Simulation summary

With DFT (r2SCAN), we obtain for wurtzite aluminium antimonide (+1.5% isotropic strain within the (0001) plane) a volume per atom of 30.3 Å^3/atom. When unstrained AlSb (F-43m) is measured, the volume is 28.86 Å³/atom (diffraction).

Calculations on BaCaLa₂Cu (P4/mmm, no. 123) with hybrid DFT (HSE06) yield a calculated energy gap of 0.00 eV.

Calculations on InAl₂PAs₂ (I-4m2, no. 119) with DFT (LDA) yield a formation enthalpy of -0.40 eV/atom.

With DFT (LDA), we obtain for Li2MgZnAs2 (P-4m2) (2 + 2 superlattice) (remark: doubtful: it includes the strain energy of another functional's geometry) a formation enthalpy of -0.62 eV/atom.